First-principles data

## Y3GaP4 (P3m1), at 8 GPa
PET-MAD-S 1.6 (machine-learned potential) results
mean atomic volume: 24.1 Å³ per atom

## HfTi3Si8 (C222), +1% biaxial strain in the (001) plane
PBEsol results
N(E) within ~0.4 eV of E_F: 0.349 states/eV per atom
ΔE vs. the undeformed cell: 2.909 meV atom⁻¹
mean in-plane normal stress in the tension-positive convention: 3.618 GPa

## Cr3Se4, nanosheet, uniaxial ε = -1% along the shortest lattice translation
PW91 results
N(E) within ~0.2 eV of E_F: 0.476 states/eV per atom
spin polarisation in the vicinity of the Fermi level: 91.89 %
largest single-site spin moment (m_max): 3.343 μ_B

## N2SiZn (P3m1, no. 156), at p = 6 GPa
PBEsol results
calculated band gap: 0.76 eV

## zinc-blende SSn
PBEsol results
mean atomic volume: 33.0 Å³ per atom
experiment: SSn (Pnma): volume 24.54 Å³/atom (diffraction)

## fcc Ag
GFN1-xTB (tight binding) results
bulk modulus K: 113 GPa
experiment: bulk modulus 101 GPa

## ordered W0.5Mo0.5O3 (P4212, no. 90)
PBEsol results
remark: doubtful: it includes the strain energy of another functional's geometry
heat of formation: -2.10 eV per atom

## LaLuTaNbO8 (P2), +2% biaxial strain in the (010) plane, other dimensions held
LAK results
reciprocal of the direction-averaged inverse hole effective mass: 2.148 m₀